1. L11 PtPd (space group R-3m, no. 166): GGA-PBEsol bulk resistivity × MFP, basal plane 4.035 10⁻¹⁶ Ω m², (ρλ)_c 4.383 10⁻¹⁶ Ω m²
2. Li2SrTiO4 (space group I-42m): r²SCAN lowest ω_opt(Γ) (< 0 if imaginary) 180.9 cm-1, relative permittivity ε_r (electronic contribution, averaged over directions) 3.431, mean long-wavelength refractive index 1.852, birefringence Δn (n_e − n_o) 0.027
3. CaTlSbBr2Cl4 (space group C2, no. 5), uniaxial strain ∥ [001]: -3%: GGA-PBEsol (remark: without LO-TO splitting) maximum zone-center phonon frequency (no LO-TO splitting) 235 cm-1
4. Sr2Au4ZnAgAl4 (space group C2/m), at 2 GPa: r2SCAN+D4 V/N 20.2 Å3/atom
5. BaAl2O4 (space group P6322, no. 182), +1.5% strain along [1-100], no Poisson relaxation: rigid-ion Morse (force field) (remark: without LO-TO splitting) maximum zone-center phonon frequency (no LO-TO splitting) 903 cm-1
6. Nb3Co4Cu (space group I4/mmm): MACE-MPA-0 (machine-learned potential) heat of formation -0.07 eV atom⁻¹
7. In3AsSb2 (space group I-4m2, no. 119): GGA-PBEsol lowest ω_opt(Γ) (< 0 if imaginary) 36.39 cm-1, lattice thermal conductivity at 300 K, averaged over x, y and z 8.860 W/(m K), lattice contribution to the thermal conductivity normal to the c axis at 300 K 9.405 W/(m K), c-axis component of the lattice thermal conductivity tensor at 300 K 7.771 W/(m K), average lattice thermal conductivity of the isotopically pure crystal at 300 K 8.890 W/(m K)
8. Lu6In2O (space group Fm-3m, no. 225): LDA V/N 21.4 Å3/atom
9. 3R-CuAlO2, (11-20) biaxial strain, ε = -2%: GGA-PBEsol calculated minimum direct band gap 2.522 eV
10. Cu3Au-type HfPt3, -2.25% (001) biaxial strain, out-of-plane dimension fixed: r²SCAN mean distance to the closest neighbouring atom 2.770 Å, shortest Hf–neighbor distance in the first coordination shell 2.770 Å, d_max from Hf to its first coordination shell 2.802 Å
11. CaAg2O4 (space group I41/a): r²SCAN unit-cell parameter a 5.938 Å, c 10.06 Å, mass per unit volume 5.990 g/cm^3, mean distance to the closest neighbouring atom 2.064 Å
12. KTlS (space group P21/m, no. 11): GGA-PBEsol transverse acoustic velocity v_T in polycrystalline form 1.393 km/s, θ_D from the mean sound velocity 147.8 K
13. V3Au2 (space group I4/mmm, no. 139): LDA density of states within about 0.2 eV of the Fermi energy 0.792 states/eV per atom
14. Au2HgCl2Br2 (space group C2), on the lattice of Ag2HgCl2Br2: r²SCAN mean distance to the closest neighbouring atom 2.402 Å, average nearest-neighbor distance at the 4-coordinate Au site 2.887 Å
15. L10 MnAl: HSE (remark: doubtful) V/N 15.2 Å3/atom
16. AgGa3As2Te2 (space group P-4m2, no. 115): LDA V/N 25.4 Å3/atom
17. Ga2AlP2As (space group Imm2, no. 44): r²SCAN (remark: doubtful) CBM effective mass 0.37 m0
18. HfZr3In2 (space group P-3m1, no. 164): PET-OMAD-S (machine-learned potential) transverse acoustic velocity v_T in polycrystalline form 2.299 km/s, θ_D from the mean sound velocity 275.1 K
19. GaN (space group R3m, no. 160): Tersoff (force field) V/N 11.4 Å3/atom; vs lab value: GaN (P63mc): volume = 11.52 Å³/atom (diffraction)
20. ZrIn3 (space group Fmmm, no. 69): r²SCAN unit-cell parameter a 6.012 Å, lattice constant b 6.019 Å, c 9.896 Å, mass per unit volume 8.082 g/cm^3, mean distance to the closest neighbouring atom 3.006 Å, average bond length from Zr to its 12 closest atoms 3.178 Å
21. FeIr2Mg3 (space group P4/mmm, no. 123): GGA-PBEsol (remark: not the ground state; without LO-TO splitting) maximum zone-center phonon frequency (no LO-TO splitting) 358 cm-1
22. K2CdBr2Cl2 (space group C2/m), -2.25% biaxial strain in the (001) plane: HSE calculated minimum direct band gap 4.769 eV, energy difference ΔE with respect to the unstrained lattice 2.447 meV atom⁻¹, half-trace of the in-plane stress tensor (compression negative) -0.561 GPa
23. MgSc2SnN4 (space group I-42m, no. 121): r²SCAN heat of formation -1.15 eV atom⁻¹
24. Cs2HfSe3 (space group Cmcm): GGA-PBEsol V/N 35.9 Å3/atom